First-principles data

TPSS run on Sn4S5Se3 (Cm), -3.6% uniaxial strain along [010] finished: computed lowest direct band-gap energy E_dir = 0.398 eV [measured: unstrained SnS1.25Se0.75 (alloy, P-3m1): optical gap = 1.71 eV (300 K, piezoreflectance)]
PBEsol run on cubic potassium niobium oxide finished: computed lowest direct band-gap energy E_dir = 2.166 eV
MS2 run on Bi5SbSeTe8, sheet finished: computed lowest direct band-gap energy E_dir = 1.157 eV
r2SCAN+rVV10 run on B6O (R-3m) finished: computed lowest direct band-gap energy E_dir = 2.095 eV
PBE run on ordered NaBr0.25Cl0.75 (Pm-3m), biaxial ε_∥ = +3%, (001) plane finished: computed lowest direct band-gap energy E_dir = 4.569 eV
LDA run on ordered GaSe0.5S0.5, free-standing 2D crystal finished: computed lowest direct band-gap energy E_dir = 2.487 eV
r²SCAN run on γ-P3N5 (Imm2) finished: computed lowest direct band-gap energy E_dir = 3.952 eV
HSE06@PBE run on PbGeO2 (Cm), at p = 0.5 GPa finished: computed lowest direct band-gap energy E_dir = 2.360 eV
HSE06@PBE run on H2CdO2, free-standing 2D crystal, biaxial in-plane strain ε = -2% finished: computed lowest direct band-gap energy E_dir = 3.830 eV
vdW-DF run on SnMgO2 (P4mm) finished: computed lowest direct band-gap energy E_dir = 2.245 eV
revTPSS run on HfZrO4 (R-3m) finished: computed lowest direct band-gap energy E_dir = 3.669 eV
r2SCAN+D3(BJ) run on W2Mo2SSe7 (Pm), +3% biaxial strain in the (001) plane finished: computed lowest direct band-gap energy E_dir = 1.131 eV
PBE run on LiAgIn2Se4 (I-4) finished: computed lowest direct band-gap energy E_dir = 0.776 eV
PBE run on ellisite (Tl3AsS3), at p = 2 GPa finished: computed lowest direct band-gap energy E_dir = 0.795 eV
GW (G₀W₀@PBEsol) run on ordered W0.5Mo0.5S1.5Se0.5 (P3m1) finished: computed lowest direct band-gap energy E_dir = 2.116 eV
PW91 run on Cu3TeS3Cl (R3m), +0.5% biaxial strain in the (11-20) plane finished: computed lowest direct band-gap energy E_dir = 0.919 eV
HSE06@PBE run on thallium arsenic selenide (R3m) finished: computed lowest direct band-gap energy E_dir = 1.226 eV [measured: band gap = 1.3 eV]
HSE06 run on NaCuH2Se2 (Pccm), fixed NaCuH2S2 cell finished: computed lowest direct band-gap energy E_dir = 2.627 eV
r²SCAN run on Cs3Cl2Br (P-6m2) finished: computed lowest direct band-gap energy E_dir = 4.830 eV
GW (G₀W₀@PBEsol) run on HfSn2GeO8 (Cmm2) finished: computed lowest direct band-gap energy E_dir = 3.534 eV
GLLB-SC run on K2Li3GaO4 (P21/c), biaxial ε_∥ = +1.6%, (001) plane finished: computed lowest direct band-gap energy E_dir = 6.700 eV
LAK run on berthierite (FeSb2S4) (Pnma), biaxial ε_∥ = +2.4%, (001) plane finished: computed lowest direct band-gap energy E_dir = 1.228 eV
B3LYP+D3(BJ) run on ScGaO3 (R32), +2.4% biaxial strain in the (0001) plane finished: computed lowest direct band-gap energy E_dir = 5.208 eV
RPBE run on ordered In1.5Al0.5O3 (R3), biaxial ε_∥ = +1.6%, (0001) plane finished: computed lowest direct band-gap energy E_dir = 2.005 eV
HSE06@PBE run on yttrium monoaluminate (Imma), at p = 2 GPa finished: computed lowest direct band-gap energy E_dir = 6.301 eV
r2SCANh run on ordered Mg0.5Cd0.25Zn0.25Se (Cm) finished: computed lowest direct band-gap energy E_dir = 2.628 eV
PBE run on Zn3S2Se (P3m1) finished: computed lowest direct band-gap energy E_dir = 1.361 eV
PBE run on MgLaYO4 (I4mm) finished: computed lowest direct band-gap energy E_dir = 2.859 eV
LDA run on ScGe2SbS5 (P3m1) finished: computed lowest direct band-gap energy E_dir = 0.720 eV
HSE06 run on LaCo3B4O12 (R32) finished: computed lowest direct band-gap energy E_dir = 3.878 eV
GLLB-SC run on CdInGaSe4 (I-4), biaxial ε_∥ = -4.5%, (110) plane finished: computed lowest direct band-gap energy E_dir = 1.862 eV
PBEsol run on ordered Mg0.5Zn1.5PbSe3 (P31m) finished: computed lowest direct band-gap energy E_dir = 0.643 eV